Computed values

Crystal, Symmetry, System, Theory, Remark, Result, experiment
CaHgCl2, R-3m, +3.38% shear strain between [0001] and [11-20], LC-ωPBE, -, calculated Eg 7.62 eV, -
K4IBrCl2F4, "Amm2, no. 38", -, SevenNet-0 (machine-learned potential), -, compression modulus 17 GPa, -
SrMgAg2Al2, "C2/m, no. 12", -, r2SCAN+D4, -, density of states within about 0.4 eV of the Fermi energy 0.366 states/eV per atom, -
ScAgS2, "P-3m1, no. 164", -, PBEsol, -, average electron effective mass 0.36 m_e, -
Cu2InAlS4, "I-42m, no. 121", "-4.5% uniaxial strain along [001], other dimensions held", PBEsol, -, lowest ω_opt(Γ) (< 0 if imaginary) 60.25 cm⁻¹, -
YCu, Pm-3m, -, PET-OMAD-S (machine-learned potential), -, compression modulus 72 GPa, "bulk modulus 70.1 GPa (single crystal, from measured single-crystal elastic constants)"
La3FeSn, P4mm, -, AM05, -, enthalpy of formation -0.34 eV atom⁻¹, -
Mg5S4Te, "R3m, no. 160", -, rMS-RPBEl, doubtful: it includes the strain energy of another functional's geometry, enthalpy of formation -1.28 eV atom⁻¹, -
RhIr, "P-3m1, no. 164", -, LDA (VWN)+SOC, -, density of states within about 0.2 eV of the Fermi energy 1.426 states/eV per atom; avg. Fermi velocity vF 4.069 10⁵ m/s, -
NaYW2O8, "I-4, no. 82", -, PET-OMAD-S (machine-learned potential), without LO-TO splitting, highest Γ-point phonon frequency 898 cm⁻¹, -
MgCd3O4, "Cmmm, no. 65", -, r2SCAN, -, lowest ω_opt(Γ) (< 0 if imaginary) 97.18 cm⁻¹, -
In5P3As2, "Imm2, no. 44", -, PBEsol, -, enthalpy of formation -0.20 eV atom⁻¹, -
CsNaAsH, "P3m1, no. 156", -, PBEsol, -, compression modulus 15 GPa, -
Mg4RhPd2Au, "R-3m, no. 166", "+2% uniaxial strain along [0001], other dimensions held", PET-MAD-S 1.6 (machine-learned potential), -, lowest ω_opt(Γ) (< 0 if imaginary) 72.55 cm⁻¹, -
tungsten diarsenide, "P6422, no. 181", -, PET-OMat-S (machine-learned potential), -, enthalpy of formation 0.40 eV atom⁻¹, -
TiIrCo2, "P4/mmm, no. 123", -, PBEsol, -, average volume per atom 12.1 Å³ per atom, -
Mg5ZnO6, Amm2, -, PBEsol, -, average volume per atom 11.1 Å³ per atom, -
Sr2Ru4GaGeAs2, "Amm2, no. 38", -, r2SCAN+SOC, -, calculated Eg 0.00 eV, -
Sc2Cu3Zn, P-3m1, -, PBEsol, -, calculated Eg 0.00 eV, -
In2Al2N3Sb, Pm, -, r2SCAN-L, -, calculated Eg 0.00 eV, -
CaGa3Ge, "Cm, no. 8", -, PET-OMat-S (machine-learned potential), without LO-TO splitting, highest Γ-point phonon frequency 216 cm⁻¹, -
Po3SeS5, "P1, no. 1", -, HSE06+D3(BJ), -, enthalpy of formation -0.08 eV atom⁻¹, -
Zr2N, I41/amd, +4.5% biaxial strain in the (001) plane, HSEsol, without LO-TO splitting, highest Γ-point phonon frequency 578 cm⁻¹, -
cadmium tin phosphide chalcopyrite, -, +4.5% shear strain between [001] and [100], PBEsol, -, lowest ω_opt(Γ) (< 0 if imaginary) 55.84 cm⁻¹, -
Hf4W, "I4/m, no. 87", -, PET-OMat-S (machine-learned potential), without LO-TO splitting, highest Γ-point phonon frequency 138 cm⁻¹, -
TaTiMo2Si4, "Pm, no. 6", -, r2SCAN, -, calculated Eg 0.00 eV, -
Cs2Cu2Cl2IBr, Amm2, "+4.5% uniaxial strain along [001], other dimensions held", DD-RSH-CAM, -, calculated Eg 5.20 eV, -
Ti2CSb, "R-3m, no. 166", -, PET-OMat-S (machine-learned potential), without LO-TO splitting, highest Γ-point phonon frequency 590 cm⁻¹, -
ZnGa2SSe3, "P1, no. 1", -, mBJ, -, average electron effective mass 0.25 m_e, -
Ta3NbW2Ru2, "Pmm2, no. 25", -, HSE06, -, calculated Eg 0.00 eV, -
ZrTi2CuCd2, "I4/mmm, no. 139", -, HSE06, -, density of states within about 0.4 eV of the Fermi energy 0.516 states/eV per atom; spin polarization around the Fermi energy 12.54 %; maximum spin magnetic moment on a single atom 1.431 μB, -
MnAu7, "I4/mmm, no. 139", -, r2SCAN-L, -, enthalpy of formation -0.03 eV atom⁻¹, -